Simulation summary

We ran PBE+D3(BJ) on a (100)-oriented surface of ordered AlP0.6As0.4 in Imm2 (3.9 Å thick) and found that its conduction band minimum below the vacuum level is 3.58 eV. When GeSnC2 in R3m is calculated with WC (remark: doubtful: it includes the strain energy of another functional's geometry), the ΔH_f is 0.73 eV per atom. We ran PBEsol on a (10-11)-oriented surface of ordered Si0.5Sn0.5 in R-3m (3.6 Å layer with hydrogen surface passivation) and found that its surface energy γ relative to the bulk crystal and gas-phase H2 is 0.424 J/m². In the lab, the (110) surface of AsGa (F-43m) shows a surface energy of 0.87 J/m² ((110) face, fracture energy, fracture experiments). When a (110)-oriented surface of AsGa (16.3 Å thick) is calculated with PBEsol (remark: doubtful: it includes the strain energy of another functional's geometry), the surface energy σ is 0.73 J/m². When ordered YAl0.5Ga0.5O3 in R-3 is calculated with MACE-MPA-0 (machine-learned potential), the maximum zone-centre vibrational frequency of the computational cell is 716.5 cm^-1. We ran PBEsol on ordered Al0.125In0.875P0.375As0.25Sb0.375 in Pm and found that its enthalpy of mixing ΔH_mix from the Pm end members In8P3As2Sb3 and Al8P3As2Sb3 is -0.355 meV per atom. We ran PBE+D3(BJ) on Sb substituting for Se (site 7 of 7) in ordered NbWS0.5Se3.5 in Pm (x_Sb = 14.3%) and found that its density of states N(E) averaged over approximately E_F ± 0.4 eV is 0.356 states/eV per atom. We ran LDA on a neutral vacant Sn site (site 1 of 3) in ordered Sn0.375Ge0.625 in R3m (periodic cell with 32 atoms) and found that its density of states N(E) averaged over approximately E_F ± 0.4 eV is 0.250 states/eV per atom. We ran r2SCAN on vanadium substituting for Zr (site 2 of 4) in Pd3PtSi4Zr4 in Pm (site fraction 1/8) and found that its M_tot per cell is 0.978 μ_B and its maximum site-projected spin moment is 1.585 μ_B. When HfMoN2 in P-6m2 is calculated with PBE, the ΔH_f is -0.92 eV per atom. When an ultrathin sheet of HfS8Sn3 is calculated with r²SCAN+rVV10, the conduction band minimum below the vacuum level is 5.80 eV. When a (11-20)-oriented surface of AlInO3 in R3m (4.9 Å thick) is calculated with PBEsol, the surface energy σ is 1.49 J/m². We ran PBEsol on a (010)-oriented surface of HfN3TiZr in Imm2 (4.5 Å thick) and found that its WF is 2.81 eV. We ran PBE on a neutral vacant Ge site (site 7 of 8) in Ge2Sn in P3m1 (periodic cell with 36 atoms) and found that its mean outward relaxation of the nearest neighbours around the defect is -0.275 Å and its greatest distance moved by any host atom is 0.601 Å. We ran TPSS on the (11-20) surface of Cd2MgS3 in P3m1 (4.1 Å film) and found that its conduction band minimum below the vacuum level is 3.46 eV. We ran mBJ on a neutral vacant P site in B2NP in R3m (periodic cell with 52 atoms) and found that its maximum site-projected spin moment is 0.406 μ_B. When a (010)-oriented surface of ordered CoAs0.5Sb0.5 in Cm (5.5 Å thick) is calculated with LDA, the density of states N(E) averaged over approximately E_F ± 0.2 eV is 1.134 states/eV per atom. We ran MACE-MPA-0 (machine-learned potential) on ordered Ge2Sn0.5Si0.5N4 in Pm and found that its ΔH_f is -0.19 eV per atom. When scheelite-type CaO4Se is calculated with MACE-MPA-0 (machine-learned potential), the cell volume per atom is 13.2 Å^3/atom. In experiments on bulk O2Si (P42/mnm), the optical gap is 8.75 eV (single crystal, 290 K, optical absorption threshold). We ran HSE06 on a (100)-oriented surface of low cristobalite (O2Si) (7.6 Å thick) and found that its calculated lowest direct band-gap energy E_dir is 7.584 eV. When a neutral S vacancy (site 2 of 5) in Hf3S5Se in P3m1 (36-atom cell) is calculated with r²SCAN+D3(BJ), the mean outward relaxation of the nearest neighbours around the defect is 0.072 Å and the greatest distance moved by any host atom is 0.073 Å. We ran PBE on a (100)-oriented surface of As2MoRbRu in I-4m2 (3.9 Å thick) and found that its density of states N(E) averaged over approximately E_F ± 0.2 eV is 1.000 states/eV per atom. Experiment gives GeSe (orthorhombic layered, Pnma) an ionisation energy of 5.48 eV (XPS). When a sheet of α-GeSe in Pnma (3 layers) is calculated with HSE06@PBE, the ionization potential is 4.82 eV. Experiment gives MnO2 (P42/mnm) an ordered moment of 2.34 μB (for Mn). We ran PBEsol on pyrolusite (MnO2) and found that its density of states N(E) averaged over approximately E_F ± 0.4 eV is 0.267 states/eV per atom and its maximum site-projected spin moment is 2.135 μ_B.